First-principles data

Calculations on γ-Ni31Si12 with PBE+D3 yield a volume per atom of 10.6 A^3/atom. As measured, Ni31Si12 (P321) has a volume of 11.01 Å³/atom (diffraction).

Calculations on the potassium silver vanadium sulfide K2AgVS4 [Fddd] with r2SCANh yield a volume per atom of 26.3 A^3/atom. In the lab, it shows a volume of 26.18 Å³/atom (diffraction).

Calculations on ZnCo2O4 [Fd-3m] with DFT (LDA) yield a volume per atom of 9.0 A^3/atom.

Calculations on AlH3 [R-3c] with vdW-DF-cx yield a volume per atom of 8.2 A^3/atom. As measured, AlH3 (Pnnm) has a volume of 9.52 Å³/atom (293 K, diffraction).